Computed values

- tetragonal yttrium bismuth oxide (Y2BiO2) [#139]: LDA average DOS within approximately ±0.2 eV of the Fermi level 0.119 states/eV per atom
- USb2O6 [P-3m1]: MACE-MPA-0 (machine-learned potential) atomic volume 13.5 Å^3/atom [experimental value: USb2O6 (C2/m): volume = 14.96 Å³/atom (diffraction)]